BaMg2Ge2 (I4/mmm): theory against experiment

Lattice constant a: calculated: DFT (PBEsol) 4.623 Å; r2SCAN meta-GGA 4.665 Å | lab: 4.67 Å (diffraction)
Lattice constant c: calculated: DFT (PBEsol) 11.32 Å; r2SCAN meta-GGA 11.37 Å | lab: 11.33 Å (ThCr2Si2 type)
Volume: calculated: r2SCAN meta-GGA 24.72 Å³/atom; OFR2 24.06 Å³/atom; r2SCAN+rVV10 24.43 Å³/atom; rVV10 25.51 Å³/atom; DFT (PBEsol) 24.2 Å³/atom; DFT (PBE) 25.21 Å³/atom; HSE06 hybrid DFT 24.75 Å³/atom; PET-OMat-S (machine-learned potential) 25.18 Å³/atom; r2SCAN+SOC 24.74 Å³/atom; HSE03+SOC 24.82 Å³/atom; DFT-LDA 23.45 Å³/atom; BEEF-vdW 25.43 Å³/atom | lab: 24.71 Å³/atom (diffraction)